BaSrHfO4 in Pnma, orthorhombic was studied in HSEsol, where its calculated energy gap equals 5.24 eV. Within r²SCAN, CsCuCrSe3 in Cmcm, orthorhombic is found to have a calculated energy gap of 0.00 eV. RhAsTe in Pmn21, orthorhombic was studied in r2SCAN+rVV10, where its calculated energy gap equals 0.00 eV. bismuth metasilicate (Bi2SiO5) in Cmc21, orthorhombic was studied in r2SCAN+rVV10, where its calculated energy gap equals 3.27 eV. sodium tantalum oxide (NaTaO3) in Fd-3m, cubic was studied in r²SCAN, where its calculated energy gap equals 3.23 eV. Experimentally, NaTaO3 (perovskite, Pnma) has a band gap of 4.0 eV (powder, diffuse reflectance). Within HSE06, BiCuSeCl2 in Cmcm, orthorhombic is found to have a calculated energy gap of 1.69 eV. In experiments on BiCuSeCl2 (Pnma), the band gap is 1.33 eV (powder, 300 K, diffuse reflectance). Within HSE06, NaMnP in P4/nmm, tetragonal is found to have a calculated energy gap of 1.68 eV. Within r²SCAN, LiSc3Al2 in P4/nmm, tetragonal is found to have a calculated energy gap of 0.00 eV. Ca3AsBr3 in Pm-3m, cubic was studied in r2SCAN+rVV10, where its calculated energy gap equals 1.95 eV. aluminum orthovanadate (AlVO4) in F-43m, cubic was studied in r²SCAN, where its calculated energy gap equals 3.76 eV. Ra2AcTaO6 in Fm-3m, cubic was studied in HSE06, where its calculated energy gap equals 5.01 eV. Cs4CrP2Cl2 in C2/m, monoclinic was studied in r2SCAN+rVV10, where its calculated energy gap equals 0.00 eV. Na2Li5O2Cl3 in I4/mmm was studied in HSE06, where its calculated energy gap equals 5.56 eV. Na3Ni11Co3O28 in P1, triclinic (non-spin-polarized) was studied in r2SCAN+rVV10, where its calculated energy gap equals 0.85 eV. Within r2SCAN+rVV10, Fr2TeAt6 in P-3m1, trigonal is found to have a calculated energy gap of 0.94 eV. LiBeBO3 in Cc, monoclinic was studied in HSE06, where its calculated energy gap equals 9.74 eV. Within r²SCAN, Sb3S2Cl5 in I-43m is found to have a calculated energy gap of 2.17 eV. Within r²SCAN, Ac3BiO6 in P3m1 is found to have a calculated energy gap of 3.20 eV. Within HSE06, tellurium(II) bromide (TeBr2) in P21/c, monoclinic is found to have a calculated energy gap of 1.47 eV. K3Mo4O13 in I4/mmm, tetragonal was studied in r²SCAN, where its calculated energy gap equals 0.00 eV. Within HSE06, Pd3S4Cl2 in C2/m, monoclinic is found to have a calculated energy gap of 1.49 eV. Within DD-r2SCANH with spin-orbit coupling, ordered RbAcSe0.5S1.5 in Pm, monoclinic is found to have a calculated energy gap of 4.27 eV. Pb2MgTeO6 in R3, rhombohedral was studied in HSE06, where its calculated energy gap equals 3.97 eV. vacancy-ordered double perovskite K2TiCl6 in Fm-3m was studied in HSE06, where its calculated energy gap equals 3.43 eV. calcium indium sulfide (CaIn2S4) in P-3m1, trigonal was studied in HSE06, where its calculated energy gap equals 1.59 eV. When CaIn2S4 (Fd-3m) is measured, the band gap is 1.98 eV. Within HSE06, RbAuO2 in Cmcm is found to have a calculated energy gap of 3.29 eV. ordered Ta0.75Nb0.25 in Fm-3m, cubic was studied in r²SCAN, where its calculated energy gap equals 0.00 eV. spinel cadmium aluminum oxide in Fd-3m, cubic was studied in HSE06, where its calculated energy gap equals 4.48 eV. bismuth orthotantalate (BiTaO4) in Cmc21, orthorhombic was studied in DD-r2SCANH with spin-orbit coupling, where its calculated energy gap equals 4.12 eV. In experiments on BiTaO4 (phase not stated), the band gap is 2.7 eV. Ca2PI in R-3m, rhombohedral was studied in HSE06, where its calculated energy gap equals 2.41 eV. Nd2ZnO4 in Pmm2 was studied in HSE06 (remark: 4f levels left out), where its calculated energy gap equals 3.37 eV. Y3BiSe6 in P21/m, monoclinic was studied in HSE06, where its calculated energy gap equals 1.61 eV.